Calculated properties

MS0 gives intermetallic MgHfRhGa (F-43m) a D(E) averaged from about 0.4 eV below to about 0.4 eV above E_F of 0.433 states/eV per atom.
DFT-r2SCAN gives P on the O site (next to 4 In) in ordered In₁.₅Al₀.₅O₃ (P-6m2) (substituted fraction x = 1/18) a total spin moment m_s of the cell of 1 Bohr magnetons and a highest spin magnetic moment among all atomic sites of 0.510 Bohr magnetons.
DFT-PBEsol predicts that strontium niobium oxide (Sr₂Nb₂O₇) (C2/m) (remark: without LO-TO splitting) has a top zone-centre optical mode of 852 1/cm. Measurements on Sr2Nb2O7 (Cmc21) find a highest zone-centre phonon of 864.9 cm⁻¹ (300 K, Raman scattering).
r2SCAN+D3(BJ) gives a neutral interstitial H atom in SrMoGeO₅ (C2/c) (32 atoms/cell) a total spin moment m_s of the cell of 9 Bohr magnetons and a highest spin magnetic moment among all atomic sites of 1.554 Bohr magnetons.
r2SCAN+rVV10 gives intermetallic ZrPd₃ (I4/mmm) (remark: doubtful: it includes the strain energy of another functional's geometry) an enthalpy of formation of -0.81 eV atom⁻¹. When ZrPd3 (P63/mmc) is measured, the formation enthalpy is -337.6 kJ/mol (powder, direct synthesis calorimetry).
DFT-HSE06 predicts that a film, in (001) orientation, of lutetium vanadium oxide (LuVO₄) (roughly 8 angstroms thick, using the ordered phase's crystallographic axes, outermost oxygen atoms replaced by sulfur) has a conduction band minimum below the vacuum level of 5.29 eV.
DFT-r2SCAN predicts that intermetallic Ir₃Zn(100) surface (Imm2) (8.2 Å slab) has a D(E) averaged from about 0.2 eV below to about 0.2 eV above E_F of 0.899 states/eV per atom.
MS-B86bl gives the (10-10) face of magnesium zirconium antimonide (MgZrSb₂) (P-3m1) (14.1 Å slab) an E_vac − E_F of 4.63 eV.
SevenNet-0 (machine-learned potential) predicts that intermetallic Co₄NiAl₅(101) surface (P4/mmm) (11.0 Å slab) has a surface energy γ of 2.38 J/m².
PBE0@PBE predicts that the (11-20) face of cadmium zinc selenide (CdZn₂Se₃) (P3m1) (6.1 Å slab) has an ionization potential of 6.73 eV.
SevenNet-0 (machine-learned potential) predicts that K₂LaO₆I (Fm-3m) has an enthalpy of formation of -1.76 eV atom⁻¹.
DFT-HSE06 predicts that YGe₂TaO₈ (I-4) has a calculated max. energy gap near E_F of 5.127 eV and a calculated gap between the highest occupied and lowest unoccupied levels of 5.127 eV.
r2SCAN+D3(BJ)-ATM gives the (001) surface of ScPd (Cmcm) (8.9 Å film) a D(E) averaged from about 0.2 eV below to about 0.2 eV above E_F of 0.874 states/eV per atom.
DFT (LDA) predicts that Bi on the Zn site (site 1 of 5) in MgZn₅SeTe₅ (P1) (substituted fraction x = 1/10) (remark: doubtful: it includes the strain energy of another functional's geometry) has a ΔE_sub of 1.85 eV.
DFT-HSE06 predicts that W on the Ti site (7-fold site) in titanium palladium nickel silicide (Ti₂PdNiSi₄) (Pm) (substituted fraction x = 1/8) (remark: doubtful: it includes the strain energy of another functional's geometry) has a ΔE_sub of 2.26 eV.
DFT-r2SCAN predicts that Cs₂RbNbOF₅(100) surface (I4mm) (13.3 Å slab) has a surface energy γ of 0.28 J/m².
SG4 predicts that intermetallic LaCu₂ (I4₁/amd) has a D(E) averaged from about 0.2 eV below to about 0.2 eV above E_F of 0.666 states/eV per atom.
DFT-r2SCAN predicts that hexagonal U₃O₈ has a magnetization M of 0.18 Bohr magnetons per atom.
DFT-HSE06 predicts that the (001) face of yttrium iron fluoride (YFeF₆) (Fm-3m) (4.1 Å slab) has a magnetization M of 0.62 Bohr magnetons per atom.
DFT-HSE06 gives a film, in (110) orientation, of gallium nitride (GaN) (around 8 Å in thickness) a calculated bandgap energy of 0.24 eV.
optPBE-vdW predicts that Ni substituting for Mn in NaMnSi2O6 (C2/c) (1 in 4) has a total spin moment m_s of the cell of 13 Bohr magnetons and a highest spin magnetic moment among all atomic sites of 3.559 Bohr magnetons.
DFT-r2SCAN gives lanthanum yttrium lutetium nitride (LaY₂Lu₃N₆) (C2/m) an average volume per atom of 14.7 Å³/atom.
DFT (LDA) predicts that a film, in (110) orientation, of cesium rubidium scandium fluoride (Cs₂RbScF₆) (roughly 13 angstroms thick, using the ordered phase's crystallographic axes, outermost fluorine atoms replaced by hydrogen) has a conduction band minimum below the vacuum level of 1.74 eV.
MACE-MPA-0 (machine-learned potential) predicts that strontium tin telluride (SrSn₂Te₃) (Pmc2₁) (remark: without LO-TO splitting) has a top zone-centre optical mode of 135 1/cm.